DFT results

With PBEsol, we obtain for TiSi3O8 (space group P3m1) (on the lattice of GeSi3O8) (remark: doubtful) a hole mass (harmonic mean over directions) of 1.473 m_e. With vdW-DF-cx, we obtain for SnWO₅ (space group I4mm) a formation energy of -1.72 eV/atom. With PBEsol, we obtain for tetragonal WO₃ (space group P4/nmm) a volume of 13.9 Å³/atom. As measured, it has a volume of 13.83 Å³/atom (diffraction). With PBE+D3, we obtain for AlB₃N₄ (space group R3m) (external pressure of 4.5 GPa) a volume of 6.9 Å³/atom. With PBEsol, we obtain for ordered Ga₀.₅Al₀.₅ (space group Cm) a lattice constant a of 9.560 Å, a lattice constant b of 2.970 Å, a lattice constant c of 7.879 Å, a density of 4.739 g/cm³, a mean distance to the nearest neighbour of 2.843 Å and a β of the conventional cell of 114.7 °. Calculations on ZnB₂I₈ (space group P3̄m1) with PBE+D3(BJ) yield a volume of 38.2 Å³/atom. Calculations on YScAl₂N₄ (space group C2/m) with PBEsol yield a volume of 10.6 Å³/atom. Calculations on an ultrathin sheet of TiTe₂ with revPBE yield a work function of 4.77 eV. Calculations on fcc Sr with SCAN yield a volume of 56.2 Å³/atom. In experiments on Sr (Fm-3m), the volume is 56.32 Å³/atom (diffraction). Calculations on TiSi (space group P6₃/mmc) with PBE (remark: doubtful) yield a density of states within about 0.2 eV of the Fermi level of 0.484 states/eV per atom. Calculations on Ni2AgSn (space group Fm-3m) (-3% uniaxial strain along [111]) with PBEsol yield a volume of 13.9 Å³/atom. Calculations on Sr₂BiTaO₆ (space group P4/mmm) with MACE-MPA-0 (machine-learned potential) yield a volume of 15.6 Å³/atom. With r2SCAN, we obtain for Na₂O (space group Pn3̄m) a volume of 20.7 Å³/atom. Measurements on Na2O (Fm-3m) find a volume of 14.25 Å³/atom (diffraction). With PBE+D3(BJ), we obtain for mitrofanovite Pt₃Te₄ a volume of 23.0 Å³/atom. In the lab, Pt3Te4 (R-3m) shows a volume of 23.21 Å³/atom (diffraction). With r2SCAN, we obtain for 6H-GeC (initial structure: P63mc, variant 1) a shear modulus (Hill average) of 162.9 GPa, a Young's modulus (Hill average) of 380.0 GPa, an energy relative to the P3m1 structure of -0.90 meV/atom, a Poisson's ratio (Hill average) of 0.167 and a Vickers hardness (empirical estimate) of 24.59 GPa. Calculations on ordered Ga₀.₄Al₀.₆P₀.₆As₀.₄ (space group R3m) (uniaxial [0001] strain of +0.75%) with MACE-MPA-0 (machine-learned potential) yield an energy relative to the unstrained cell of 0.506 meV/atom and a uniaxial stress, positive in tension of 0.998 GPa. With PBE, we obtain for NbVCSn (space group P3m1) (external pressure of 12 GPa) a magnetic moment of 0.12 μB/atom. Calculations on Ag₅NiSn₂ (space group Pmm2) (uniaxial [001] strain of +1.6%) with RPBE yield a density of states within about 0.2 eV of the Fermi level of 0.390 states/eV per atom, an energy relative to the unstrained cell of 0.936 meV/atom and a uniaxial stress, positive in tension of 0.811 GPa. Calculations on ordered Cd₀.₅Zn₀.₅SnO₃ (space group R3) with PBE (remark: doubtful) yield a hole mass (harmonic mean over directions) of 2.617 m_e. Calculations on Ca₂Ge (space group P6₃/mmc) (external pressure of 2 GPa) with PBEsol yield a density of states within about 0.2 eV of the Fermi level of 0.086 states/eV per atom. With PBEsol, we obtain for ordered CoGe₀.₂₅Si₀.₇₅ (space group R3) (+1.5% isotropic strain within the (0001) plane) an energy relative to the unstrained cell of 6.195 meV/atom and a mean in-plane stress, positive in tension of 5.928 GPa. With PBEsol, we obtain for Cr₄MoN₅ (space group P6̄m2) a formation energy of -0.68 eV/atom. With PBE+U, we obtain for Be₂Gd₅Ru₃ (space group I2₁3) a formation energy of -0.18 eV/atom. With LDA, we obtain for CsHSO4 (space group P21/c) (-2.4% uniaxial strain along [100], other dimensions held) a theoretical band gap of 5.49 eV. Calculations on Cd3Pb5O8 (space group Imm2) with PBE+D3(BJ) (remark: doubtful) yield a hole mass (harmonic mean over directions) of 2.548 m_e. With PBE, we obtain for an ultrathin sheet of InBiNb₂S₄Se₄ a mean distance to the nearest neighbour of 2.507 Å, a height between the outermost atoms of 3.097 Å, a lattice constant a of 7.421 Å, a lattice constant b of 13.83 Å and a mean distance from the Bi site to its 6 nearest neighbours of 2.842 Å. Calculations on BAlP₂ (space group P3m1) with PBE yield a bulk modulus of 103 GPa. Calculations on LiBiO₃ (space group R3̄c) (biaxially strained by +2% in the (0001) plane, cell otherwise fixed) with PBE0@PBE yield a theoretical smallest direct gap of 1.990 eV. In experiments on unstrained LiBiO3 (Pccn), the optical gap is 1.8 eV (diffuse reflectance). Calculations on IrGe (space group Pnma) (-1% isotropic strain within the (001) plane) with PBEsol yield a volume of 15.3 Å³/atom. In experiments on unstrained IrGe (Pnma), the volume is 15.37 Å³/atom (diffraction). With MS2, we obtain for RuNi₂ (space group Amm2) a density of states within about 0.2 eV of the Fermi level of 1.339 states/eV per atom. Calculations on TiYSc₂O₆ (space group R32) with HSE06 yield a largest spin moment on one atom of 0.842 μB. With MACE-MPA-0 (machine-learned potential), we obtain for Ga₂CuIn (space group P4/mmm) (remark: doubtful: it relaxed to a cell whose proportions differ from the given one's by over 8%) a volume of 18.7 Å³/atom.